Simulation summary

Formula, Space group, Case, Functional, Result, observed
Cu2HgSiSe2S2, C2, -, r2SCAN+rVV10, crystal density 5.85 g/cm^3; formation energy with respect to competing phases 21 meV atom⁻¹; atomisation energy per atom 3.59 eV/atom, -
Ca2PtSi2, Immm, (121) surface, r2SCAN, electron work function 3.08 eV, -
ScFe2Si2, I4/mmm, -, r2SCAN, volume per atom 14.4 Å3/atom, ScFe2Si2 (Pbcm): volume = 13.44 Å³/atom (diffraction)
K2PdF5, P4/mmm, -, r2SCAN+rVV10, rigidity modulus 11 GPa; Young's modulus of elasticity 30 GPa, -
C14 Laves phase TiFe2, P63/mmc, -, r2SCAN, formation enthalpy -0.21 eV/atom, formation enthalpy = -87.4 kJ/mol
LiAgF3, Cmmm, -, r2SCAN, crystal density 4.68 g/cm^3; formation energy with respect to competing phases 54 meV atom⁻¹; atomisation energy per atom 3.41 eV/atom, -
LiCa4B3N6, Im-3m, (110) face, r2SCAN, γ_surf 1.37 J/m^2, -
HfAsTe, Immm, -, r2SCAN+D4, crystal density 9.10 g/cm^3; formation energy with respect to competing phases 11 meV atom⁻¹; DOS at the Fermi level 0.11 per eV per atom, -